First-principles data

Formula  Space group  Case  Method  Remark  Calculated E$_{gap}$ [eV]  experimental value
Sn2Si3Ge5  C2  -  PBE+D3(BJ)  -  0.49  -
trigonal ordered Mg$_{0.5}$Cd$_{0.25}$Zn$_{0.25}$O(11$\bar{2}$0) surface  #156  5.1 Å film  HSE06@PBE  -  3.09  -
rhombohedral rhodium sesquioxide  #167  -  GGA-PBEsol  -  0.61  optical gap = 1.22 eV (corundum, 298 K, indirect, reflectance)
hexagonal WSi2  P6222  -  HSE06  -  0.50  WSi2 (hexagonal, P6222): band gap = 0.4 eV (film, from temperature dependence of resistivity, resistivity versus temperature)
orthorhombic ordered Sc$_{0.5}$Al$_{0.25}$In$_{0.25}$N  #65  -  HSE06  -  2.08  -
α-germanium monoselenide  -  2D slab, 1 layer  rev-vdW-DF2  -  1.15  GeSe (Pnma): band gap = 1.26 eV (nanostructure, 4 layers, diffuse reflectance)
Hg2STe  R3m  (11-20) surface, 4.4 Å film  GGA-PBE  -  1.29  -
monoclinic La1 Nb2 O8 Sc1  #8  -  optB88-vdW  -  2.71  -
hexagonal Co1 Nb3 S6  #182  -  LAK  -  0.00  band gap = 0 eV (metallic, no gap)
cubic Na1 Si2(001) surface  #213  4.8 Å film  GGA-PBEsol  -  0.00  -
TaVO5  P21/m  (010) surface, 9.3 Å film  GGA-PBEsol  -  1.08  -
rhombohedral ordered Ga$_{0.5}$Al$_{0.5}$N  #160  -  GGA-PBE  -  2.79  -
TiNbSi4  Amm2  (010) surface, 3.5 Å film  GGA-PBE  -  0.00  -
orthorhombic C3 Nb2 Ta1(010) surface  #71  8.9 Å film  rev-vdW-DF2  -  0.00  -
orthorhombic lanthanum titanium trioxide(001) surface  #62  11.0 Å film  GGA-PBEsol  -  0.00  bulk LaTiO3 (Pnma): band gap = 0.1 eV (300 K, optical conductivity)
trigonal La1 Lu1 O6 Y2(11$\bar{2}$0) surface  #156  3.7 Å film  HSE06@PBE  -  4.34  -
tetragonal ordered BTa$_{0.5}$Nb$_{0.5}$O$_{4}$  #119  -  HSE06@PBE  -  4.95  -
NiAs-type BiNi  P63/mmc  (10-10) surface, 14.2 Å film  GGA-PBEsol  -  0.00  bulk BiNi (B8_1, P63/mmc): band gap = 0 eV (a metal, no gap)
MoWS2Se2  -  sheet  HSE06@PBE  -  2.18  -
orthorhombic Lu2 N3 Y1(010) surface  #71  7.2 Å film  HSE06  -  1.24  -
tetragonal ordered AgIn$_{0.5}$Al$_{0.5}$Se$_{2}$(100) surface  #82  9.0 Å film  GGA-PBEsol  -  0.64  -
triclinic ordered GeS$_{1.5}$Se$_{0.5}$  #1  -  LDA  -  1.79  -
trigonal ordered GaP$_{0.5}$As$_{0.5}$(11$\bar{2}$0) surface  #156  5.9 Å film  HSE06@PBE  -  1.53  bulk GaP0.5As0.5 (alloy, F-43m): band gap = 2.0 eV (300 K)
monoclinic ordered Sb$_{2}$Se$_{1.5}$Te$_{1.5}$  #12  -  HSEsol  doubtful: the step to a band edge, which was taken from another method's bands, may not hold here  0.00  Sb2Se1.5Te1.5 (alloy): optical gap = 0.09 eV (optical properties)